tetragonal Cd2Hg2ZnSe5 (space group I-4m2, #119), +1% [001] uniaxial strain by HSE06 → lattice parameter a 4.262 Å, c 30.85 Å, D_calc 6.438 g/cm³, mean nearest-neighbour (NN) spacing 2.615 Å, minimum distance from Zn to its nearest neighbors 2.510 Å, distance from Zn to its farthest first-shell neighbor 2.510 Å
monoclinic Pb3Be3S2Se4 (space group Cm, #8), +0.75% [010] uniaxial strain by r²SCAN → lattice parameter a 15.19 Å, b-axis length 3.869 Å, c 10.32 Å, D_calc 5.636 g/cm³, mean nearest-neighbour (NN) spacing 2.338 Å, minimum distance from Pb to its nearest neighbors 2.690 Å
tetragonal TaP (space group I4_1md, #109) by r²SCAN → lattice parameter a 3.321 Å, c 11.42 Å, D_calc 11.18 g/cm³, mean nearest-neighbour (NN) spacing 2.526 Å, minimum distance from P to its nearest neighbors 2.526 Å, distance from P to its farthest first-shell neighbor 2.534 Å; vs experiment: a = 3.317, c = 11.33 Å, density 11.1 g/cm³ (given as specific gravity)
D019 Co3Pt (space group P63/mmc), spins parallel by PBEsol → lattice parameter a 5.137 Å, c 4.081 Å, D_calc 13.24 g/cm³, mean nearest-neighbour (NN) spacing 2.472 Å
Ti2P2O9 (space group P21/c) by HSE06 → lattice parameter a 5.171 Å, b-axis length 11.14 Å, c 14.51 Å, D_calc 2.484 g/cm³, mean nearest-neighbour (NN) spacing 1.582 Å, β (conventional cell) 105.3 °
InAl2BN4 (space group Cm) by r²SCAN → lattice parameter a 11.38 Å, b-axis length 3.126 Å, c 5.336 Å, D_calc 4.650 g/cm³, mean nearest-neighbour (NN) spacing 1.766 Å, β (conventional cell) 117.6 °
orthorhombic Mn2FeCo (space group Amm2, #38), (001) in-plane biaxial strain of +1% by r²SCAN → lattice parameter a 3.881 Å, b-axis length 2.446 Å, c 17.37 Å, D_calc 9.051 g/cm³, mean nearest-neighbour (NN) spacing 2.336 Å, minimum distance from Co to its nearest neighbors 2.305 Å
CaScSb2 (space group I4/mmm) by r²SCAN → lattice parameter a 4.516 Å, c 22.40 Å, D_calc 4.779 g/cm³, mean nearest-neighbour (NN) spacing 3.066 Å, minimum distance from Sc to its nearest neighbors 2.895 Å, distance from Sc to its farthest first-shell neighbor 3.193 Å
tetragonal BaSrTi2Sn4O12 (space group I4mm, #107), (001) in-plane biaxial strain of +1% by PBEsol → lattice parameter a 5.686 Å, c 16.16 Å, D_calc 6.278 g/cm³, mean nearest-neighbour (NN) spacing 2.096 Å, minimum distance from Ba to its nearest neighbors 2.714 Å, distance from Ba to its farthest first-shell neighbor 2.947 Å
monoclinic In5P2As2Sb (space group C2, #5) by r²SCAN → lattice parameter a 13.64 Å, b-axis length 6.115 Å, c 9.649 Å, D_calc 5.285 g/cm³, mean nearest-neighbour (NN) spacing 2.606 Å, β (conventional cell) 134.9 °
monoclinic Ta2NbW8 (space group C2/m, #12) by r²SCAN → lattice parameter a 16.34 Å, b-axis length 3.195 Å, c 7.175 Å, D_calc 17.70 g/cm³, mean nearest-neighbour (NN) spacing 2.756 Å, β (conventional cell) 105.3 °
orthorhombic Cd2Zn3S2Se3 (space group Imm2, #44) by PBEsol → lattice parameter a 4.004 Å, b-axis length 4.022 Å, c 28.77 Å, D_calc 5.177 g/cm³, mean nearest-neighbour (NN) spacing 2.446 Å
cubic TiCo4Pt (space group F-43m, #216) by PBEsol → lattice parameter a 6.581 Å, D_calc 11.15 g/cm³, mean nearest-neighbour (NN) spacing 2.454 Å, minimum distance from Co to its nearest neighbors 2.317 Å, distance from Co to its farthest first-shell neighbor 2.337 Å
Rh5Cu2 (space group Immm), +2.4% uniaxial strain along [001] by r²SCAN → lattice parameter a 2.682 Å, b-axis length 3.672 Å, c 18.91 Å, D_calc 11.44 g/cm³, mean nearest-neighbour (NN) spacing 2.642 Å, minimum distance from Rh to its nearest neighbors 2.640 Å
monoclinic HfTaTeSSe2 (space group C2/m, #12), (010) in-plane biaxial strain of -0.8% by r2SCAN+D3(BJ) → lattice parameter a 12.47 Å, b-axis length 7.232 Å, c 8.838 Å, D_calc 7.745 g/cm³, mean nearest-neighbour (NN) spacing 2.594 Å, minimum distance from Te to its nearest neighbors 2.797 Å
Ta8Co (space group I4/mmm), -2% biaxial strain in the (001) plane by r²SCAN → lattice parameter a 9.439 Å, c 3.392 Å, D_calc 16.55 g/cm³, mean nearest-neighbour (NN) spacing 2.761 Å, minimum distance from Co to its nearest neighbors 2.743 Å, distance from Co to its farthest first-shell neighbor 2.743 Å
orthorhombic Gd3NbO7 (space group C222_1, #20), at 15 GPa by PBEsol → lattice parameter a 7.188 Å, b-axis length 10.30 Å, c 7.371 Å, D_calc 8.238 g/cm³, mean nearest-neighbour (NN) spacing 2.063 Å, minimum distance from Gd to its nearest neighbors 2.180 Å
hexagonal MgNi2Te3 (space group P6_322, #182), (0001) in-plane biaxial strain of -1.6% by r²SCAN → lattice parameter a 6.988 Å, c 5.870 Å, D_calc 7.017 g/cm³, mean nearest-neighbour (NN) spacing 2.713 Å, minimum distance from Te to its nearest neighbors 2.673 Å, distance from Te to its farthest first-shell neighbor 2.795 Å
SC16 GaAs (space group Pa-3, #205), -3% [111] uniaxial strain by r²SCAN → lattice parameter a 6.923 Å, D_calc 5.797 g/cm³, mean nearest-neighbour (NN) spacing 2.408 Å, minimum distance from As to its nearest neighbors 2.397 Å, distance from As to its farthest first-shell neighbor 2.510 Å, average transverse strain 0.643 %; vs experiment: unstrained GaAs (cubic, F-43m): density 5.31 g/cm³ (298 K)
orthorhombic Pb5STe2Se2 (space group Imm2, #44), +0.5% [010] uniaxial strain by HSE06 → lattice parameter a 4.422 Å, b-axis length 6.330 Å, c 22.16 Å, D_calc 7.931 g/cm³, mean nearest-neighbour (NN) spacing 3.070 Å, minimum distance from Pb to its nearest neighbors 2.996 Å
high-pressure clinoenstatite (MgSiO3) (space group C2/c, #15), (100) in-plane biaxial strain of -1% by r²SCAN → lattice parameter a 9.395 Å, b-axis length 8.711 Å, c 4.937 Å, D_calc 3.370 g/cm³, mean nearest-neighbour (NN) spacing 1.695 Å, minimum distance from Mg to its nearest neighbors 1.994 Å; vs experiment: unstrained MgSiO3 (enstatite, Pbca): density 3.209 g/cm³ (298 K, specific gravity)
tetragonal Fe3Co3Pd2 (space group P4mm, #99), at 6 GPa by PBEsol → lattice parameter a 2.750 Å, c 12.28 Å, D_calc 9.965 g/cm³, mean nearest-neighbour (NN) spacing 2.429 Å, minimum distance from Fe to its nearest neighbors 2.347 Å, distance from Fe to its farthest first-shell neighbor 2.825 Å
NbNO2F6 (space group C2/m), at 1.5 GPa by r2SCAN+D3(BJ) (remark: doubtful) → lattice parameter a 8.674 Å, b-axis length 5.844 Å, c 4.882 Å, mean nearest-neighbour (NN) spacing 1.671 Å, distance from F to its farthest first-shell neighbor 1.908 Å, volumetric change -6.258 %
tetragonal CoGeOS (space group P4/nmm, #129) by r2SCAN+rVV10 → lattice parameter a 3.298 Å, c 12.37 Å, D_calc 4.434 g/cm³, mean nearest-neighbour (NN) spacing 2.045 Å
triclinic C3H5N9 (space group P-1, #2), at 3 GPa by r2SCAN+D3(BJ) → lattice parameter a 4.782 Å, b-axis length 5.706 Å, c 11.17 Å, D_calc 1.948 g/cm³, mean nearest-neighbour (NN) spacing 1.189 Å, minimum distance from H to its nearest neighbors 1.016 Å
monoclinic Ga3PAs2 (space group C2/m, #12), C2/m configuration, 56% heteroatomic pairs by PBEsol → lattice parameter a 6.343 Å, b-axis length 11.22 Å, c 3.654 Å, D_calc 6.029 g/cm³, mean nearest-neighbour (NN) spacing 2.575 Å
monoclinic Hg3Zn3Se4Te2 (space group Cm, #8), (100) in-plane biaxial strain of -0.8% by HSE06 → lattice parameter a 16.00 Å, b-axis length 4.269 Å, c 10.19 Å, D_calc 6.776 g/cm³, mean nearest-neighbour (NN) spacing 2.555 Å, minimum distance from Te to its nearest neighbors 2.615 Å
Pd2As (space group Cmc21), -2.4% biaxial strain in the (001) plane by r²SCAN → lattice parameter a 3.322 Å, b-axis length 16.47 Å, c 6.749 Å, D_calc 10.35 g/cm³, mean nearest-neighbour (NN) spacing 2.550 Å, minimum distance from As to its nearest neighbors 2.514 Å; vs experiment: Pd2As (Cmc21): a = 3.245, b = 16.844, c = 6.576 Å (on the paper's own axes); unstrained Pd2As (palladoarsenide, P2/m): density 10.4 g/cm³
rhombohedral Hg7S2Te5 (space group R3m, #160), at 1 GPa by r²SCAN → lattice parameter a 4.494 Å, c 77.05 Å, D_calc 7.786 g/cm³, mean nearest-neighbour (NN) spacing 2.708 Å, minimum distance from S to its nearest neighbors 2.546 Å, distance from S to its farthest first-shell neighbor 2.676 Å
monoclinic Ba3Cu4Sb4 (space group C2/m, #12), at 4 GPa by r²SCAN → lattice parameter a 26.40 Å, b-axis length 4.526 Å, c 4.686 Å, D_calc 6.945 g/cm³, mean nearest-neighbour (NN) spacing 2.783 Å, minimum distance from Sb to its nearest neighbors 2.532 Å
monoclinic PbGe3O8 (space group C2/m, #12), +0.8% [010] uniaxial strain by r²SCAN → lattice parameter a 8.969 Å, b-axis length 6.096 Å, c 4.578 Å, D_calc 7.341 g/cm³, mean nearest-neighbour (NN) spacing 1.916 Å, minimum distance from Pb to its nearest neighbors 2.123 Å
tetragonal In3GaSb4 (space group I-42m, #121), -2% [110] uniaxial strain by r²SCAN → lattice parameter a 6.393 Å, c 26.02 Å, D_calc 5.630 g/cm³, mean nearest-neighbour (NN) spacing 2.727 Å, minimum distance from Sb to its nearest neighbors 2.665 Å, distance from Sb to its farthest first-shell neighbor 2.839 Å